| Compound | Symmetry | Case | measured | Method | Result |
|---|---|---|---|---|---|
| Al₂In₂N₃Sb | Pm, #6 | -1.5% isotropic strain within the (100) plane | - | r2SCAN | lattice constant a 5.959 Å; lattice constant b 3.456 Å; lattice constant c 6.346 Å; density 5.684 g/cm³; mean distance to the nearest neighbour 2.036 Å; shortest distance from N to its first shell of neighbours 1.844 Å |
| PdSr₃As₄ | Immm, #71 | +1.2% isotropic strain within the (001) plane | - | r2SCAN | lattice constant a 4.842 Å; lattice constant b 5.895 Å; lattice constant c 15.51 Å; density 5.019 g/cm³; mean distance to the nearest neighbour 2.769 Å; shortest distance from Pd to its first shell of neighbours 2.513 Å |
| InAlRaTe₄ | I222, #23 | - | - | HSE06 | lattice constant a 6.956 Å; lattice constant b 8.750 Å; lattice constant c 8.886 Å; density 5.393 g/cm³; mean distance to the nearest neighbour 2.815 Å; shortest distance from Ra to its first shell of neighbours 3.705 Å |
| Sc2MoGa5 | I4mm | - | - | r2SCAN | lattice constant a 6.184 Å; lattice constant c 6.947 Å; density 6.682 g/cm³; mean distance to the nearest neighbour 2.644 Å |
| Mo₂W₃NbC₃ | P3m1, #156 | - | - | r2SCAN | lattice constant a 3.071 Å; lattice constant c 14.03 Å; density 12.64 g/cm³; mean distance to the nearest neighbour 2.124 Å |
| Al₂B₃N₅ | R3m, #160 | 10 GPa | - | r2SCAN | lattice constant a 2.756 Å; lattice constant c 33.91 Å; density 3.494 g/cm³; mean distance to the nearest neighbour 1.607 Å; shortest distance from N to its first shell of neighbours 1.509 Å; longest distance from N to its first shell of neighbours 1.855 Å |
| AlB2-type HfB₂ | - | - | a = 3.14, c = 3.48 Å (powder), density = 11.01 g/cm³ | r2SCAN | lattice constant a 3.136 Å; lattice constant c 3.481 Å; density 11.21 g/cm³; mean distance to the nearest neighbour 2.044 Å; shortest distance from Hf to its first shell of neighbours 2.511 Å; longest distance from Hf to its first shell of neighbours 2.511 Å |
| HgMgS₂ | P3m1, #156 | ε_[11̄00] = +0.75%, uniaxial | - | HSE06 | lattice constant a 4.133 Å; lattice constant c 13.26 Å; density 4.921 g/cm³; mean distance to the nearest neighbour 2.494 Å; shortest distance from S to its first shell of neighbours 2.453 Å; longest distance from S to its first shell of neighbours 2.569 Å |
| K₃TeF | Pm3̄m, #221 | - | a = 5.255 Å (powder X-ray diffraction) | r2SCAN | lattice constant a 5.256 Å; density 3.018 g/cm³; mean distance to the nearest neighbour 2.846 Å; mean distance from K to its 2 nearest neighbours 2.628 Å |
| base-centered orthorhombic (BCO) TiNi | - | -1.5% isotropic strain within the (001) plane | unstrained TiNi (high-temperature phase, Pm-3m): density = 6.45 g/cm³ (Nitinol, near-equiatomic) | r2SCAN | lattice constant a 2.854 Å; lattice constant b 9.233 Å; lattice constant c 4.046 Å; density 6.639 g/cm³; mean distance to the nearest neighbour 2.511 Å; shortest distance from Ni to its first shell of neighbours 2.511 Å |
| MoPt2-type Ni₂V | - | -1.6% isotropic strain within the (001) plane | Ni2V (Immm): a = 2.559, b = 3.549, c = 7.641 Å (diffraction, on the paper's own axes) | r2SCAN | lattice constant a 2.463 Å; lattice constant b 3.475 Å; lattice constant c 7.629 Å; density 8.565 g/cm³; mean distance to the nearest neighbour 2.463 Å; shortest distance from Ni to its first shell of neighbours 2.463 Å |
| Mg3CdSSeTe2 | Cm | at 3 GPa | - | r2SCAN | lattice constant a 8.592 Å; lattice constant b 8.594 Å; lattice constant c 7.366 Å; density 4.145 g/cm³; mean distance to the nearest neighbour 2.534 Å; shortest distance from Mg to its first shell of neighbours 2.430 Å |
| CdPtW | P4/nmm, #129 | +3% isotropic strain within the (001) plane | - | r2SCAN | lattice constant a 2.884 Å; lattice constant c 12.54 Å; density 15.64 g/cm³; mean distance to the nearest neighbour 2.782 Å; shortest distance from Cd to its first shell of neighbours 2.884 Å; longest distance from Cd to its first shell of neighbours 3.237 Å |
| Al₂PAs | R3̄m, #166 | +1.6% isotropic strain within the (0001) plane | - | r2SCAN | lattice constant a 3.684 Å; lattice constant c 35.60 Å; density 3.807 g/cm³; mean distance to the nearest neighbour 2.572 Å; shortest distance from As to its first shell of neighbours 2.615 Å; longest distance from As to its first shell of neighbours 2.649 Å |
| hexagonal LiO | P6₃/mmc, #194 | - | a = 3.183, c = 7.726 Å (diffraction), density = 2.31 g/cm³ (hexagonal, 298 K) | r2SCAN | lattice constant a 3.112 Å; lattice constant c 7.595 Å; density 2.392 g/cm³; mean distance to the nearest neighbour 1.783 Å; shortest distance from O to its first shell of neighbours 1.528 Å; longest distance from O to its first shell of neighbours 1.528 Å |
| Al₃SrSi | I4mm, #107 | - | - | r2SCAN | lattice constant a 4.485 Å; lattice constant c 10.56 Å; density 3.075 g/cm³; mean distance to the nearest neighbour 2.743 Å |